First-principles data

According to r2SCAN meta-GGA, δ-tungsten carbide has an average volume per atom of 10.4 Å³ per atom. In the lab, it shows a volume of 10.32 Å³/atom (diffraction).